Task: estimate the DFT (LDA) result for PbMg2I6 (lead magnesium iodide) in R3m, #160.
Answer: formation enthalpy -1.39 eV atom⁻¹

Task: estimate the DFT (LDA) result for HfVSSe3 in P3m1, #156 (remark: doubtful: it includes the strain energy of another functional's geometry).
Answer: formation enthalpy -1.06 eV atom⁻¹

Task: estimate the DFT-PBE result for Hf3Zr3O2 in C2 (remark: doubtful: it includes the strain energy of another functional's geometry).
Answer: formation enthalpy -1.36 eV atom⁻¹

Task: estimate the DFT-PBE result for LiAgTa2O6 (lithium silver tantalum oxide) in R3, #146.
Answer: formation enthalpy -2.41 eV atom⁻¹

Task: estimate the rev-vdW-DF2 result for Si2CGe in Pmm2.
Answer: formation enthalpy 0.38 eV atom⁻¹

Task: estimate the DFT-PBE result for Nb3FeCo3B7 in Cmcm.
Answer: formation enthalpy -0.60 eV atom⁻¹

Task: estimate the DFT-PBEsol result for ZrSiC2 in P3m1, #156.
Answer: formation enthalpy -0.05 eV atom⁻¹

Q: What does DFT (LDA) give for Mg2ZrSnO6 (magnesium zirconium tin oxide) in Fm-3m, #225?
A: The formation enthalpy is -2.36 eV atom⁻¹.

Experimentally, Zr2Ni (I4/mcm) has a formation enthalpy of -112 kJ/mol (powder, calorimetry).
Task: estimate the DFT-PBE result for the Zr-Ni compound Zr2Ni in I4/mcm, #140 (remark: doubtful: it includes the strain energy of another functional's geometry).
Answer: formation enthalpy -0.34 eV atom⁻¹

Q: What does PET-MAD-S 1.6+D3(BJ) (machine-learned potential) give for Zn4S2SeTe in P3m1, #156 (P3m1 ordering, 30% unlike pairs)?
A: The formation enthalpy is -0.83 eV atom⁻¹.

Task: estimate the PET-OMat-S (machine-learned potential) result for MgGeN2 in R3m.
Answer: formation enthalpy -0.43 eV atom⁻¹

Task: estimate the DFT-PBE result for the Zn-In-Al compound ZnInAl in P4mm, #99.
Answer: formation enthalpy 0.14 eV atom⁻¹